First-principles data

Task: estimate the PBEsol result for Cs2NpCl6 (cesium neptunium chloride) in Fm-3m, No. 225 (remark: without LO-TO splitting).
Answer: maximum zone-center phonon frequency (no LO-TO splitting) 299 cm-1

Q: What does PET-MAD-S 1.6 (machine-learned potential) give for SrCd2N2 (strontium cadmium nitride) in P-3m1, No. 164 (remark: without LO-TO splitting)?
A: The maximum zone-center phonon frequency (no LO-TO splitting) is 363 cm-1.

Q: What does PBEsol give for Pd2InSn in P4/mmm (remark: without LO-TO splitting)?
A: The maximum zone-center phonon frequency (no LO-TO splitting) is 179 cm-1.

Task: estimate the PET-OMat-S (machine-learned potential) result for intermetallic MnFe2Al4 in R-3m, No. 166 (remark: without LO-TO splitting).
Answer: maximum zone-center phonon frequency (no LO-TO splitting) 377 cm-1

Q: What does PET-OMat-S (machine-learned potential) give for intermetallic RuNiAg2Al6 in Amm2, No. 38 (remark: without LO-TO splitting)?
A: The maximum zone-center phonon frequency (no LO-TO splitting) is 334 cm-1.

Task: estimate the MACE-MPA-0 (machine-learned potential) result for intermetallic Au3Sn in Pmmn, No. 59 (remark: without LO-TO splitting).
Answer: maximum zone-center phonon frequency (no LO-TO splitting) 118 cm-1

Q: What does PET-OMAD-S (machine-learned potential) give for intermetallic Hf5Ru3 in P4/mmm, No. 123 (remark: without LO-TO splitting)?
A: The maximum zone-center phonon frequency (no LO-TO splitting) is 196 cm-1.

Task: estimate the r²SCAN result for BeZnSeTe in Pmm2, No. 25 (-3% (010) biaxial strain, out-of-plane dimension fixed) (remark: without LO-TO splitting).
Answer: maximum zone-center phonon frequency (no LO-TO splitting) 512 cm-1

Task: estimate the SevenNet-0 (machine-learned potential) result for intermetallic CeCo2Al3 in P6/mmm, No. 191 (remark: without LO-TO splitting).
Answer: maximum zone-center phonon frequency (no LO-TO splitting) 467 cm-1

Q: What does MEAM (force field) give for intermetallic Mn6FeCo5 in Immm, No. 71 (remark: without LO-TO splitting)?
A: The maximum zone-center phonon frequency (no LO-TO splitting) is 260 cm-1.

Q: What does PBEsol give for intermetallic RhAgIr6 in P4/mmm, No. 123 (remark: without LO-TO splitting)?
A: The maximum zone-center phonon frequency (no LO-TO splitting) is 228 cm-1.

Task: estimate the PBEsol result for Zr3SiAs in Cmcm, No. 63 (remark: without LO-TO splitting).
Answer: maximum zone-center phonon frequency (no LO-TO splitting) 348 cm-1

Task: estimate the PBEsol result for KLaTi2O6 in Amm2 (started as Cm) (remark: without LO-TO splitting).
Answer: maximum zone-center phonon frequency (no LO-TO splitting) 736 cm-1

Task: estimate the PET-OMat-S (machine-learned potential) result for Zn3Hg2S4Se in I-4m2, No. 119 (remark: without LO-TO splitting).
Answer: maximum zone-center phonon frequency (no LO-TO splitting) 295 cm-1

Task: estimate the MACE-MPA-0 (machine-learned potential) result for Nb2V2CN3 in Cmmm, No. 65 (remark: without LO-TO splitting).
Answer: maximum zone-center phonon frequency (no LO-TO splitting) 650 cm-1

Task: estimate the rVV10 result for SnMoS4 (tin molybdenum sulfide) in P2/m, No. 10 (remark: without LO-TO splitting).
Answer: maximum zone-center phonon frequency (no LO-TO splitting) 328 cm-1

Task: estimate the SevenNet-l3i5 (machine-learned potential) result for Ca2Ni2Cu in Immm (remark: without LO-TO splitting).
Answer: maximum zone-center phonon frequency (no LO-TO splitting) 216 cm-1

Task: estimate the PBEsol result for CaPbHgO2Cl2 in Cm, No. 8 (remark: without LO-TO splitting).
Answer: maximum zone-center phonon frequency (no LO-TO splitting) 585 cm-1

Experimentally, Cl (Cmce) has a highest zone-centre phonon of 540 cm⁻¹ (15 K, Raman spectroscopy).
Q: What does PET-OMAD-S+D3(BJ) (machine-learned potential) give for Cl in Cmce, No. 64 (remark: doubtful: it relaxed to a cell whose proportions differ from the given one's by over 8%; without LO-TO splitting)?
A: The maximum zone-center phonon frequency (no LO-TO splitting) is 467 cm-1.

Task: estimate the MACE-MPA-0+D3(BJ) (machine-learned potential) result for Mg3Cd2ZnSe6 (magnesium cadmium zinc selenide) in P3m1, No. 156 (remark: without LO-TO splitting).
Answer: maximum zone-center phonon frequency (no LO-TO splitting) 311 cm-1

Q: What does PET-OMat-S+D3(BJ) (machine-learned potential) give for C20H13Br2N in P-1, No. 2 (remark: without LO-TO splitting)?
A: The maximum zone-center phonon frequency (no LO-TO splitting) is 3143 cm-1.

Q: What does EAM (force field) give for intermetallic Fe7Co5PtNi in P4mm, No. 99 (remark: doubtful: it relaxed to a cell whose proportions differ from the given one's by over 8%; without LO-TO splitting)?
A: The maximum zone-center phonon frequency (no LO-TO splitting) is 287 cm-1.

Q: What does SevenNet-l3i5 (machine-learned potential) give for intermetallic NbCo6Cu5 in Cmmm, No. 65 (remark: without LO-TO splitting)?
A: The maximum zone-center phonon frequency (no LO-TO splitting) is 300 cm-1.

Q: What does r²SCAN give for intermetallic LiNbRhTl in F-43m, No. 216 (remark: without LO-TO splitting)?
A: The maximum zone-center phonon frequency (no LO-TO splitting) is 391 cm-1.